Within vdW-DF, Sn2OF2 in C2/m is found to have an E_form of -2.05 eV per atom. Within HSE06, ordered Sc0.5In0.5WN3 in Pm ((100) biaxial strain, ε = -1%) is found to have a calculated energy band gap of 2.46 eV. Mg2SiO4 in P-3m1 was studied in PET-OMAD-S (machine-learned potential), where its mean atomic volume equals 10.5 Å³/atom. As measured, Mg2SiO4 (Pnma) has a volume of 10.37 Å³/atom (diffraction). Within MACE-MPA-0 (machine-learned potential), LaNiRuSi2 in I-4m2 is found to have a bulk elastic modulus of 116 GPa. Within r²SCAN, GeSi3 in I-42d (+1.5% uniaxial strain along [100]) is found to have a mean atomic volume of 20.9 Å³/atom. Within r²SCAN, LiTaOsPb in F-43m is found to have an average κL at 300 K of 7.109 W/(m·K) and a κl,avg (300 K, no isotope scattering) of 7.150 W/(m·K). Within HSE06, CaLaPd2As2 in P-3m1 (+2.4% strain applied along the [11-20] axis) is found to have a calculated energy band gap of 0.00 eV. Ti3Ni3GeSi2 in P-62m was studied in HSE06 (remark: doubtful: it includes the strain energy of another functional's geometry), where its E_form equals -0.79 eV per atom.